{"compound": "ordered Ga0.5Al0.5As", "space_group": "Cm", "method": "r²SCAN", "formation energy per atom [eV per atom]": -0.53}
{"compound": "cubic O3SrTi", "system": "(001) biaxial strain, ε = +2%", "method": "r²SCAN", "me* [mₑ]": 0.65, "observed": "O3SrTi (Pm-3m): electron mass 1.8 mₑ (roughly, a density-of-states mass, at light doping, below 9 K, from the electronic specific heat, on Nb-doped single crystals)"}
{"compound": "Au2In3Ni2Sn3", "space_group": "P3m1", "system": "(10-10) biaxial strain, ε = +1.6%", "method": "GGA-PBEsol", "c lattice constant [angstrom]": 13.21, "density ρ [g cm⁻³]": 9.668, "average nearest-neighbour interatomic distance [angstrom]": 2.638, "min. Au–1NN distance [angstrom]": 2.627, "distance from Au to its farthest first-shell neighbor [angstrom]": 3.085, "strain perpendicular to the (10-10) plane [%]": -1.604}
{"compound": "Mo5N6Nb", "space_group": "C2/m", "system": "-3% uniaxial deformation along [001]", "method": "r²SCAN", "average volume per atom [Å³ per atom]": 10.0}